Task: estimate the GGA-PBEsol result for rhombohedral Sc$_2$InHf$_2$N$_5$ (R$\bar{3}$m) (at 3 GPa).
Answer: calculated band gap E$_g$ 0.25 eV

Q: What does PBE+D3(BJ) give for hexagonal InS (P6$_3$/mmc)?
A: The volume is 26.4 Å³/atom.
In experiments on InS (Pnnm), the volume is 23.29 Å³/atom (diffraction).

Q: What does GGA-PBEsol give for monoclinic ordered Ge$_{0.4}$Si$_{0.6}$ (C2/m) (biaxial ε$_∥$ = +2%, (001) plane)?
A: The calculated smallest direct gap is 0.681 eV.

Task: estimate the r²SCAN result for monoclinic NiZrTa$_2$O$_8$ (P2).
Answer: highest spin magnetic moment among all atomic sites 1.710 μ_B